Computed values

Within PBEsol, Pb₂SbNbO₆ in No. 38 is found to have a lowest optical phonon at the zone centre (negative if imaginary) of -38.93 cm⁻¹, a mean electronic relative permittivity of 6.410 and a long-wavelength refractive index (mean over directions) of 2.532.
ordered Hf₀.₂Zr₀.₄Ti₀.₄N in No. 166 (under biaxial strain of -1.6% in the (0001) plane) was studied in PBEsol, where its lattice constant a equals 3.078 Å, its lattice constant c equals 38.50 Å, its density equals 8.304 g/cm³, its mean distance to the nearest neighbour equals 2.172 Å, its shortest distance from Hf to its first shell of neighbours equals 2.204 Å and its longest distance from Hf to its first shell of neighbours equals 2.204 Å.
Within PBEsol, antiperovskite Ca3SnO in Pm-3m is found to have a volume of 21.8 Å³ per atom. Experiment gives it a volume of 22.59 Å³/atom (diffraction).
Within PET-OMat-S (machine-learned potential), PdPtTe₂Se₂ in No. 10 is found to have a lowest optical phonon at the zone centre (negative if imaginary) of 78.72 cm⁻¹.
BaZrO₂Cl₂ in No. 99 (at 8 GPa) was studied in PBEsol, where its volume equals 16.5 Å³ per atom.
Within rVV10, Ge₂SiC in No. 187 is found to have a computed band gap of 0.00 eV.
Within PET-OMAD-S (machine-learned potential), ordered CsBaCl₂.₅Br₀.₅ in No. 65 is found to have a volume of 42.8 Å³ per atom.
α-LiGaO₂ in No. 166 (uniaxial ε_[112̄0] = +2.4%, ε⊥ = 0) was studied in WC, where its electron effective mass equals 0.38 electron masses.